AlB2-type tantalum diboride (P6/mmm) was studied in DFT (LDA), where its density of states within about 0.2 eV of the Fermi level equals 0.310 states/eV per atom and its mean Fermi velocity equals 9.209 10⁵ m/s. the hafnium boride Hf3B4 (Immm) (at 15 GPa) was studied in DFT (LDA) (remark: doubtful: the average over energy may be far from the value at the Fermi level itself, and can even change the other way), where its density of states within about 0.2 eV of the Fermi level equals 0.387 states/eV per atom. InPbIO6 (P312) was studied in B3LYP, where its calculated smallest direct gap equals 3.720 eV. LiCu2TaSeS3 (C2) was studied in DFT-HSE06, where its volume equals 24.1 Å³ per atom. SrPdP6 (C2/m) was studied in sX-LDA (remark: doubtful), where its hole mass (harmonic mean over directions) equals 0.280 m_e. Sb7O5F11 (C2) (at 2.5 GPa) was studied in PET-OMAD-S (machine-learned potential), where its volume equals 13.8 Å³ per atom. Within DFT-r2SCAN, the lanthanum copper silver silicide LaCuAg3Si2 (Amm2) (-3% biaxial strain in the (001) plane) is found to have a longest distance from Ag to its first shell of neighbours of 2.925 Å and a strain normal to the (001) plane of 3.699 %. Within DFT-HSE06, B7Bi3As2Sb2 (R3m) (remark: doubtful: it includes the strain energy of another functional's geometry) is found to have an energy of formation of 0.48 eV per atom. HfNbTaTiC4 (P-1) (-2.4% biaxial strain in the (100) plane) was studied in DFT-PBEsol, where its volume equals 10.6 Å³ per atom. titanium monosulfide (P-6m2) (at 16 GPa) was studied in DFT-r2SCAN, where its lattice constant a equals 3.155 Å, its lattice constant c equals 3.152 Å, its density equals 4.886 g/cm³, its mean distance to the nearest neighbour equals 2.408 Å, its shortest distance from S to its first shell of neighbours equals 2.408 Å and its longest distance from S to its first shell of neighbours equals 2.408 Å. In experiments on TiS (P-6m2) at ambient pressure, a = 3.287, c = 3.21 Å (powder). In experiments on TiS (P63/mmc) at ambient pressure, the density is 4.57 g/cm³ (x-ray). strontium oxide (P6_3/mmc) (+2% biaxial strain in the (11-20) plane) was studied in WC, where its hole mass (harmonic mean over directions) equals 0.770 m_e and its median energy of the optical transitions equals 7.858 eV. Within SOGGA11, FeAlSn (I4mm) (+0.75% biaxial strain in the (001) plane) is found to have a net moment of 0.33 μB per atom. Zr3Ir2PdZnIn2 (Amm2) was studied in DFT-PBEsol, where its volume equals 18.1 Å³ per atom. Within DFT-HSE06, IrRhZnAl (P4222) (remark: doubtful: it includes the strain energy of another functional's geometry) is found to have an energy relative to the F-43m order of 3.249 meV/atom. Ga3BN2P2 (P3m1) was studied in DFT-PBEsol, where its volume equals 14.0 Å³ per atom. C7H5Br2NO2 (P-1) (-2% uniaxial strain along [001]) was studied in rVV10, where its hole mass (harmonic mean over directions) equals 2.925 m_e, its energy relative to the unstrained cell equals 0.073 meV/atom and its uniaxial stress, positive in tension equals -0.078 GPa. Within MACE-MPA-0 (machine-learned potential), L12 Cu3Al (Pm-3m) is found to have a longitudinal speed of sound in a polycrystal of 5.190 km/s, a transverse speed of sound in a polycrystal of 2.537 km/s and an elastic Debye temperature of 365.8 K. Within DFT-r2SCAN, rock-salt GaN (Fm-3m) is found to have a bulk modulus of 244 GPa. In the lab, it shows a bulk modulus of 208 GPa (NaCl type, high-pressure phase, equation-of-state fit, high-pressure X-ray diffraction). Within DFT-r2SCAN, MgBe3S3Se (Pmm2) (on the lattice of CdBe3S3Se) is found to have an elastic Debye temperature of 517.3 K. Within DFT-PBEsol, Au3Cd4 (Immm) is found to have a density of states within about 0.2 eV of the Fermi level of 0.261 states/eV per atom. Within PET-OMat-S (machine-learned potential), Gd2S2Te (P-3m1) is found to have a volume of 27.5 Å³ per atom. Ru2CuAl intermetallic (P4/mmm) was studied in PET-OMat-S (machine-learned potential), where its bulk modulus equals 202 GPa. Hf2AlC MAX phase was studied in DFT-HSE06, where its volume equals 16.6 Å³ per atom. Zr4Ta2SiC4 (C2/m) (at 4 GPa) was studied in vdW-DF-cx, where its density of states within about 0.4 eV of the Fermi level equals 0.334 states/eV per atom. Within GW (G0W0@HSE06), CaS2C2O6F6 (R-3) (+2.4% biaxial strain in the (0001) plane, other dimensions held) is found to have a calculated smallest direct gap of 10.70 eV. Within DFT-r2SCAN, Co2TaSi2 (I4/mmm) (remark: doubtful: the average over energy may be far from the value at the Fermi level itself, and can even change the other way) is found to have a density of states within about 0.2 eV of the Fermi level of 0.417 states/eV per atom. BaPt3Cu2 (P6/mmm) was studied in HSEsol, where its calculated band gap equals 0.00 eV. Within SCAN, molybdenum diselenide (C2/m) (on the lattice of MoTe2) is found to have a density of states within about 0.2 eV of the Fermi level of 0.402 states/eV per atom. W3ZrS7Te (P3m1) was studied in HSE06+D3(BJ) (remark: doubtful: it includes the strain energy of another functional's geometry), where its energy of formation equals -0.94 eV per atom. Pb3Ge2Sn (I-4m2) was studied in DFT-r2SCAN, where its bulk modulus equals 40 GPa. Within DFT-r2SCAN, SrPt4Sn (F-43m) is found to have a calculated band gap of 0.00 eV. Within DFT-PBEsol, CsBiS2 (R3m) (on the lattice of CsBiSe2) is found to have a mean distance to the nearest neighbour of 3.069 Å and a mean distance from the S site to its 3 nearest neighbours of 2.908 Å.